DFT results

At the r2SCAN+D3(BJ) level, Ba3Zn3AsP2H3 (space group R3) shows a computed band gap Eg of 1.6 eV.
According to r²SCAN, B₄P₃Sb (space group Amm2) (-0.75% uniaxial strain along [001]) has a computed band gap Eg of 0.6 eV.
At the HSE06 level, CdInPSe (space group R3m) shows a computed band gap Eg of 1.3 eV.
At the BEEF-vdW level, NiAs-type RhBi (space group P6₃/mmc) shows a computed band gap Eg of 0.0 eV. Experimentally, RhBi (P63/mmc) has a band gap of 0 eV (B8_1, a metal, no gap).
At the HSE06 level, Au₂Cu₃In (space group P-62m) shows a computed band gap Eg of 0.0 eV.
According to r²SCAN, NiNbP₂ (space group P6₃/mmc) has a computed band gap Eg of 0.0 eV.
At the HISS level, orthorhombic gadolinium scandium oxide shows a computed band gap Eg of 7.1 eV.
At the GGA-PBEsol level, AlBP₂ (space group P3m1) (-1% uniaxial strain along [11-20]) shows a computed band gap Eg of 0.2 eV.
According to r²SCAN, rock-salt lead(II) telluride (+3.6% uniaxial strain along [111]) has a computed band gap Eg of 0.8 eV. As measured, unstrained PbTe (rock salt, Fm-3m) has a band gap of 0.31 eV (300 K).
At the HSE06 level, Ti₂W (space group I4/mmm) (-1.5% biaxial strain in the (001) plane) shows a computed band gap Eg of 0.0 eV.
At the LDA level, Ag₂Ga₂SSe₃ (space group C2) (+0.8% biaxial strain in the (001) plane) shows a computed band gap Eg of 0.4 eV.
According to HSE12s, copper germanium sulphide (Cu₂GeS₃) (space group P31m) has a computed band gap Eg of 0.0 eV. Measurements on Cu2GeS3 (Cc) find a band gap of 1.59 eV (exciton photoluminescence).
According to r²SCAN, AgAu₂TeSe₃I (space group Cm) (+3% uniaxial strain along [001], other dimensions held) has a computed band gap Eg of 0.8 eV.
According to HISS+SOC, Cs₂SnCl₂I₂ (space group I4/mmm) (-0.8% biaxial strain in the (100) plane) has a computed band gap Eg of 2.1 eV. In experiments on unstrained Cs2SnCl2I2 (I4/mmm), the optical gap is 2.62 eV.
According to r²SCAN, HfAl7 (space group Fm-3m) (on the lattice of HfGa7) has a computed band gap Eg of 0.0 eV.
At the HSE06 level, GaB₂P₂Sb (space group P3m1) shows a computed band gap Eg of 0.9 eV.
According to HSE06, B2 CoGa (space group Pm-3m) has a computed band gap Eg of 0.0 eV.
At the rVV10 level, OsOBr₂ (space group Immm) shows a computed band gap Eg of 0.0 eV.
At the r²SCAN level, PtPbF₆ (space group R-3) shows a computed band gap Eg of 2.6 eV.
At the rev-vdW-DF2 level, Hf₃PbO₈ (space group Immm) (-3% biaxial strain in the (001) plane, other dimensions held) shows a computed band gap Eg of 1.7 eV.
According to HSEsol, Y₈Si₅C (space group I-4) (+2.4% biaxial strain in the (001) plane) has a computed band gap Eg of 0.0 eV.
According to HSE12, RuCoNiAl₃ (space group P4mm) (+2% biaxial strain in the (001) plane, other dimensions held) has a computed band gap Eg of 0.0 eV.
According to r²SCAN, hexagonal lanthanum(III) oxide (+3.6% shear strain between [1-100] and [0001]) has a computed band gap Eg of 4.2 eV. In experiments on unstrained La2O3 (P-3m1), the band gap is 6.0 eV (indirect, approximate).
At the HSE06 level, elemental antimony (Sb) (space group I4/mmm) shows a computed band gap Eg of 0.0 eV. As measured, Sb (amorphous) has a band gap of 0.1 eV.